Computed values

Calculations on CuIn$_2$Se$_3$I (No. 1) with r2SCAN+rVV10 yield a hole effective mass in the heaviest direction of 4.71 m_0, a vertical energy spacing from the valence band edge to the next band below of 0.09 eV, a minimum energy separation to the next conduction band for states near the CBM of 1.19 eV and a minimum splitting between the top two valence bands near the VBM of 0.06 eV.
Calculations on InRhSe2Cl2 (P2_1/m) with r2SCAN+rVV10 (remark: or more) yield a hole effective mass in the heaviest direction of 50 m_0.
With r2SCAN+rVV10, we obtain for RbCaI$_3$ (No. 62) a hole effective mass in the heaviest direction of 4.18 m_0, a vertical energy spacing from the valence band edge to the next band below of 0.08 eV, a minimum energy separation to the next conduction band for states near the CBM of 0.00 eV, a minimum splitting between the top two valence bands near the VBM of 0.00 eV, an energy of the lowest opposite-spin conduction state above the conduction band minimum of 0.00 eV and an absolute VBM offset between spin channels of 0.00 eV.
With r²SCAN, we obtain for delafossite CuAlO$_2$ (No. 166) a hole effective mass in the heaviest direction of 5.60 m_0, a vertical energy spacing from the valence band edge to the next band below of 1.22 eV, a minimum energy separation to the next conduction band for states near the CBM of 4.42 eV, a minimum splitting between the top two valence bands near the VBM of 0.97 eV, an average effective mass of the heavier carrier of 2.39 m_0 and a ⟨m*⟩(heavier carrier)/⟨m*⟩(lighter carrier) of 3.18. In the lab, it shows a hole mass of 0.9 m_e (delafossite 3R, single crystal, in the basal plane, 300 K, ARPES).
Calculations on CuHfTaS$_5$ (No. 36) with r2SCAN+rVV10 yield a hole effective mass in the heaviest direction of 4.74 m_0, a vertical energy spacing from the valence band edge to the next band below of 0.30 eV, a minimum energy separation to the next conduction band for states near the CBM of 0.00 eV, a minimum splitting between the top two valence bands near the VBM of 0.20 eV, a hole effective mass along the lightest in-plane direction of 0.19 m_0 and an in-plane m*$_h$,max/m*$_h$,min of 4.1.
With GGA-PBE, we obtain for NaGeP (No. 186) a hole effective mass in the heaviest direction of 2.38 m_0, a DOS effective mass m$_d$* for holes of 3.50 m_0, a vertical energy spacing from the valence band edge to the next band below of 1.64 eV, a minimum splitting between the top two valence bands near the VBM of 0.51 eV and a p-type Fermi surface complexity factor N$_v$*K* of 20.3.
With r²SCAN, we obtain for Ga2AsSeI (Pmn21) (remark: or more) a hole effective mass in the heaviest direction of 50 m_0.
With r²SCAN, we obtain for NaAgY$_2$S$_4$ (No. 166) a hole effective mass in the heaviest direction of 1.43 m_0, a vertical energy spacing from the valence band edge to the next band below of 0.00 eV and a p-type Fermi surface complexity factor N$_v$*K* of 8.0.
Calculations on TlOCl (No. 166) with r2SCAN+rVV10 yield a hole effective mass in the heaviest direction of 5.35 m_0, a vertical energy spacing from the valence band edge to the next band below of 0.12 eV, a minimum energy separation to the next conduction band for states near the CBM of 2.08 eV, a minimum splitting between the top two valence bands near the VBM of 0.00 eV and an electron effective mass averaged in the layer plane of 0.21 m_0.
Calculations on InGeS$_3$ (No. 148) with r2SCAN+rVV10 yield a hole effective mass in the heaviest direction of 1.01 m_0, a vertical energy spacing from the valence band edge to the next band below of 0.86 eV, a minimum energy separation to the next conduction band for states near the CBM of 1.10 eV, a minimum splitting between the top two valence bands near the VBM of 0.66 eV, an energy of the lowest opposite-spin conduction state above the conduction band minimum of 0.00 eV and an absolute VBM offset between spin channels of 0.00 eV.
Calculations on Ba$_2$MgH$_6$ (No. 164) with r²SCAN yield a hole effective mass in the heaviest direction of 1.75 m_0, a DOS effective mass m$_d$* for holes of 3.95 m_0, a vertical energy spacing from the valence band edge to the next band below of 0.45 eV, a minimum splitting between the top two valence bands near the VBM of 0.00 eV, a ⟨m*⟩(heavier carrier)/⟨m*⟩(lighter carrier) of 2.51 and an average effective mass of the heavier carrier of 1.05 m_0.
Calculations on AcSI (No. 129) with r²SCAN yield a hole effective mass in the heaviest direction of 6.98 m_0, a DOS effective mass m$_d$* for holes of 5.17 m_0, a vertical energy spacing from the valence band edge to the next band below of 0.00 eV and a minimum splitting between the top two valence bands near the VBM of 0.00 eV.
Calculations on NbHSe$_2$ (No. 194) with r²SCAN yield a hole effective mass in the heaviest direction of 1.38 m_0, a vertical energy spacing from the valence band edge to the next band below of 0.37 eV, a minimum energy separation to the next conduction band for states near the CBM of 0.38 eV, a minimum splitting between the top two valence bands near the VBM of 0.14 eV and an avg. in-plane m$_h$* from r2SCAN of 0.96 m_0.
Calculations on Pb$_2$AuI$_7$ (No. 2) with r2SCAN+rVV10 yield a hole effective mass in the heaviest direction of 3.70 m_0, a vertical energy spacing from the valence band edge to the next band below of 0.19 eV, a minimum energy separation to the next conduction band for states near the CBM of 1.77 eV, a minimum splitting between the top two valence bands near the VBM of 0.07 eV, a heaviest directional mass among electrons and holes of 11.64 m_0 and a larger of the electron and hole density-of-states effective masses of 2.57 m_0.
With r2SCAN+rVV10, we obtain for Hg$_3$AsSe$_4$Br (No. 186) a hole effective mass in the heaviest direction of 6.92 m_0, a vertical energy spacing from the valence band edge to the next band below of 0.66 eV, a minimum energy separation to the next conduction band for states near the CBM of 0.21 eV, a minimum splitting between the top two valence bands near the VBM of 0.24 eV, an energy of the lowest opposite-spin conduction state above the conduction band minimum of 0.00 eV and an absolute VBM offset between spin channels of 0.00 eV.
Calculations on CsCd$_4$As$_2$I$_3$ (No. 5) with r2SCAN+rVV10 yield a hole effective mass in the heaviest direction of 2.18 m_0, a vertical energy spacing from the valence band edge to the next band below of 0.00 eV, a minimum energy separation to the next conduction band for states near the CBM of 2.27 eV, a minimum splitting between the top two valence bands near the VBM of 0.00 eV, an energy of the lowest opposite-spin conduction state above the conduction band minimum of 0.00 eV and an absolute VBM offset between spin channels of 0.00 eV.
With r²SCAN, we obtain for Sn$_3$Se$_2$S (No. 11) a hole effective mass in the heaviest direction of 1.73 m_0, a vertical energy spacing from the valence band edge to the next band below of 0.74 eV, a minimum energy separation to the next conduction band for states near the CBM of 0.21 eV, a minimum splitting between the top two valence bands near the VBM of 0.51 eV, a smallest hole effective mass m$_h$* parallel to the layers from r2SCAN of 0.08 m_0 and an in-plane m*$_h$,max/m*$_h$,min (r2SCAN) of 17.2.
Calculations on Bi$_{12}$ThO$_{20}$ (No. 197) with r²SCAN yield a hole effective mass in the heaviest direction of 1.62 m_0, a vertical energy spacing from the valence band edge to the next band below of 0.00 eV, a minimum energy separation to the next conduction band for states near the CBM of 0.00 eV, a minimum splitting between the top two valence bands near the VBM of 0.00 eV, an energy of the lowest opposite-spin conduction state above the conduction band minimum of 0.00 eV and an absolute VBM offset between spin channels of 0.00 eV.
Calculations on LuI$_3$ (No. 148) with a calculation of effective masses (r2SCAN on HSE06+D3's structure, without spin-orbit coupling) yield a hole effective mass in the heaviest direction of 1.92 m_0, a vertical energy spacing from the valence band edge to the next band below of 0.10 eV, a minimum energy separation to the next conduction band for states near the CBM of 0.04 eV, a minimum splitting between the top two valence bands near the VBM of 0.02 eV and a larger of the average electron and hole effective masses in r2SCAN of 1.10 m_0.
With r2SCAN+rVV10, we obtain for AsTeI (No. 7) a hole effective mass in the heaviest direction of 1.90 m_0, a DOS effective mass m$_d$* for holes of 0.80 m_0, a vertical energy spacing from the valence band edge to the next band below of 0.52 eV, a minimum splitting between the top two valence bands near the VBM of 0.34 eV and an average effective mass of the heavier carrier of 0.32 m_0.
Calculations on Sr$_4$SnS$_5$ (No. 87) with r2SCAN+rVV10 yield a hole effective mass in the heaviest direction of 12.31 m_0, a vertical energy spacing from the valence band edge to the next band below of 1.79 eV, a minimum energy separation to the next conduction band for states near the CBM of 0.62 eV and a minimum splitting between the top two valence bands near the VBM of 1.53 eV.
With r2SCAN+rVV10, we obtain for Rb$_2$PdS$_2$ (No. 71) a hole effective mass in the heaviest direction of 15.49 m_0, a vertical energy spacing from the valence band edge to the next band below of 0.57 eV, a minimum energy separation to the next conduction band for states near the CBM of 2.49 eV, a minimum splitting between the top two valence bands near the VBM of 0.51 eV and an average effective mass of the heavier carrier of 1.50 m_0.
Calculations on CdSnTeO$_6$ (No. 149) with a calculation of effective masses (r2SCAN on HSE06's structure, without spin-orbit coupling) yield a hole effective mass in the heaviest direction of 2.42 m_0, a vertical energy spacing from the valence band edge to the next band below of 0.11 eV and a minimum splitting between the top two valence bands near the VBM of 0.00 eV.
Calculations on CsBiO$_2$ (No. 15) with r²SCAN yield a hole effective mass in the heaviest direction of 11.38 m_0, a DOS effective mass m$_d$* for holes of 4.12 m_0, a vertical energy spacing from the valence band edge to the next band below of 0.79 eV and a minimum splitting between the top two valence bands near the VBM of 0.56 eV.